PbCdS2 (P4/mmm) was studied in MACE-MPA-0 (machine-learned potential), where its elastic stiffness coefficient c44 equals 19.72 GPa, its Poisson's ratio (Hill) equals 0.297, its longitudinal sound velocity v_l (polycrystalline) equals 3.648 km/s, its aggregate shear-wave velocity V_S equals 1.959 km/s and its θ_D^el equals 225.6 K.
Within MEAM (force field), Pt2Cu3 (R-3m) is found to have an elastic stiffness coefficient c44 of 48.10 GPa, a Poisson's ratio (Hill) of 0.367, a longitudinal sound velocity v_l (polycrystalline) of 4.285 km/s, an aggregate shear-wave velocity V_S of 1.965 km/s and a θ_D^el of 277.4 K.
In2AlP2As (P3m1) was studied in GFN1-xTB (tight binding), where its elastic stiffness coefficient c44 equals 16.77 GPa, its Poisson's ratio (Hill) equals 0.345, its empirically predicted hardness H_V equals 3.264 GPa, its longitudinal sound velocity v_l (polycrystalline) equals 4.560 km/s, its aggregate shear-wave velocity V_S equals 2.218 km/s and its θ_D^el equals 254.5 K.
Within PET-OMat-S+D3(BJ) (machine-learned potential), bismuth telluride (R-3m) is found to have an elastic stiffness coefficient c44 of 26.48 GPa and a Poisson's ratio (Hill) of 0.312. When it is measured, the C44 is 25 GPa (Brillouin scattering near the c axis).
Within SevenNet-0 (machine-learned potential), La2MoFeSi2 (P-4m2) is found to have an elastic stiffness coefficient c44 of 22.60 GPa, a Poisson's ratio (Hill) of 0.337, a longitudinal sound velocity v_l (polycrystalline) of 3.987 km/s, an aggregate shear-wave velocity V_S of 1.978 km/s and a θ_D^el of 237.5 K.
Within r2SCAN+rVV10, HfRh3 (Pm-3m) is found to have an elastic stiffness coefficient c44 of 168.1 GPa, a Poisson's ratio (Hill) of 0.275, a longitudinal sound velocity v_l (polycrystalline) of 5.593 km/s, an aggregate shear-wave velocity V_S of 3.115 km/s and a θ_D^el of 419.8 K. When it is measured, the Debye temperature is 400 K (calorimetric, annealed 3 h at 1700 C).
SnPb2CGe2 (I-4m2) was studied in PET-OMAD-S (machine-learned potential), where its elastic stiffness coefficient c44 equals 24.93 GPa, its Poisson's ratio (Hill) equals 0.322, its longitudinal sound velocity v_l (polycrystalline) equals 3.288 km/s, its aggregate shear-wave velocity V_S equals 1.684 km/s and its θ_D^el equals 189.9 K.
Within r²SCAN, B2 cobalt aluminide is found to have an elastic stiffness coefficient c44 of 163.2 GPa, a Poisson's ratio (Hill) of 0.226, a longitudinal sound velocity v_l (polycrystalline) of 7.710 km/s, an aggregate shear-wave velocity V_S of 4.590 km/s and a θ_D^el of 675.2 K. Experimentally, it has a Debye temperature of 630 K (calorimetric, adiabatic low-temperature calorimetry).
scacchite (MnCl2) (R-3m) was studied in LDA (remark: not the ground state), where its elastic stiffness coefficient c44 equals 7.76 GPa, its maximum spin magnetic moment on a single atom equals 4.541 μB and its Poisson's ratio (Hill) equals 0.305.
Mo3Ni (Pm-3m) was studied in PBE, where its elastic stiffness coefficient c44 equals 132.4 GPa, its Poisson's ratio (Hill) equals 0.360, its longitudinal sound velocity v_l (polycrystalline) equals 5.877 km/s, its aggregate shear-wave velocity V_S equals 2.749 km/s and its θ_D^el equals 376.9 K.
Within SevenNet-0 (machine-learned potential), PbLa2Cu2O6 (I4/mmm) is found to have an elastic stiffness coefficient c44 of 17.21 GPa, a Poisson's ratio (Hill) of 0.372, a longitudinal sound velocity v_l (polycrystalline) of 4.770 km/s, an aggregate shear-wave velocity V_S of 2.150 km/s and a θ_D^el of 300.8 K.
Within PET-OMAD-S (machine-learned potential), wurtzite mercury selenide is found to have an elastic stiffness coefficient c44 of 11.06 GPa, a Poisson's ratio (Hill) of 0.382, a longitudinal sound velocity v_l (polycrystalline) of 2.869 km/s, an aggregate shear-wave velocity V_S of 1.253 km/s and a θ_D^el of 137.4 K. In the lab, HgSe (F-43m) shows a Poisson's ratio of 0.361 (isotropic average of measured elastic constants). In the lab, HgSe (zinc blende, F-43m) shows a Debye temperature of 152 K (from elastic constants).
Within r²SCAN, MgSnN2 (P3m1) is found to have an elastic stiffness coefficient c44 of 53.79 GPa, a Poisson's ratio (Hill) of 0.286, a longitudinal sound velocity v_l (polycrystalline) of 6.437 km/s, an aggregate shear-wave velocity V_S of 3.525 km/s and a θ_D^el of 485.1 K.
CoNi3CuAl5 (P4mm) was studied in SevenNet-0 (machine-learned potential), where its elastic stiffness coefficient c44 equals 47.86 GPa, its Poisson's ratio (Hill) equals 0.389, its longitudinal sound velocity v_l (polycrystalline) equals 5.756 km/s, its aggregate shear-wave velocity V_S equals 2.453 km/s and its θ_D^el equals 357.9 K.
W5Co3Pt2 (P4/mmm) was studied in MACE-MPA-0 (machine-learned potential), where its elastic stiffness coefficient c44 equals 153.2 GPa.
2H-indium arsenide was studied in GFN1-xTB (tight binding), where its elastic stiffness coefficient c44 equals 11.54 GPa, its Poisson's ratio (Hill) equals 0.371, its empirically predicted hardness H_V equals 2.248 GPa, its longitudinal sound velocity v_l (polycrystalline) equals 3.603 km/s, its aggregate shear-wave velocity V_S equals 1.630 km/s and its θ_D^el equals 180.0 K. In experiments on InAs (F-43m), the Poisson's ratio is 0.282 (isotropic average of measured elastic constants), the longitudinal speed of sound is 4.2 km/s and the transverse speed of sound is 2.35 km/s. In experiments on InAs (sphalerite, F-43m), the Vickers hardness is 3.3 GPa and the Debye temperature is 249 K (0 K).
ordered Ba0.5Sr0.5Hf0.5Ti0.5O3 (P4/nmm) was studied in SevenNet-0 (machine-learned potential), where its elastic stiffness coefficient c44 equals 93.29 GPa.
Na2ClF (P4/mmm) was studied in PET-MAD-S 1.6 (machine-learned potential), where its elastic stiffness coefficient c44 equals 13.16 GPa, its Poisson's ratio (Hill) equals 0.261, its longitudinal sound velocity v_l (polycrystalline) equals 5.062 km/s, its aggregate shear-wave velocity V_S equals 2.880 km/s and its θ_D^el equals 364.6 K.
Within MACE-MPA-0 (machine-learned potential), Ga5Al2P2As5 (R3m) is found to have an elastic stiffness coefficient c44 of 32.97 GPa, a Poisson's ratio (Hill) of 0.289, an empirically predicted hardness H_V of 5.650 GPa, a longitudinal sound velocity v_l (polycrystalline) of 5.367 km/s, an aggregate shear-wave velocity V_S of 2.926 km/s and a θ_D^el of 342.8 K.
CaMgGe (F-43m) was studied in PBEsol, where its elastic stiffness coefficient c44 equals 25.24 GPa, its Poisson's ratio (Hill) equals 0.220, its longitudinal sound velocity v_l (polycrystalline) equals 5.321 km/s, its aggregate shear-wave velocity V_S equals 3.188 km/s and its θ_D^el equals 357.7 K.
Within PBEsol, CdTe2 (Pa-3) is found to have an elastic stiffness coefficient c44 of 18.50 GPa, a Poisson's ratio (Hill) of 0.353, a longitudinal sound velocity v_l (polycrystalline) of 3.129 km/s, an aggregate shear-wave velocity V_S of 1.491 km/s and a θ_D^el of 160.6 K.
ordered RuGe0.125Si0.875 (R3) was studied in MACE-MPA-0 (machine-learned potential), where its elastic stiffness coefficient c44 equals 99.85 GPa, its Poisson's ratio (Hill) equals 0.245, its longitudinal sound velocity v_l (polycrystalline) equals 6.276 km/s, its aggregate shear-wave velocity V_S equals 3.649 km/s and its θ_D^el equals 508.1 K.
ordered Ga0.75Al0.25Sb (P3m1) was studied in PBE (remark: doubtful), where its elastic stiffness coefficient c44 equals 21.14 GPa, its Poisson's ratio (Hill) equals 0.269, its empirically predicted hardness H_V equals 3.713 GPa, its longitudinal sound velocity v_l (polycrystalline) equals 3.953 km/s, its aggregate shear-wave velocity V_S equals 2.221 km/s and its θ_D^el equals 236.5 K.
Pb2HgS2Te (P3m1) was studied in PBEsol, where its elastic stiffness coefficient c44 equals 13.09 GPa, its Poisson's ratio (Hill) equals 0.372, its longitudinal sound velocity v_l (polycrystalline) equals 2.261 km/s, its aggregate shear-wave velocity V_S equals 1.020 km/s and its θ_D^el equals 110.2 K.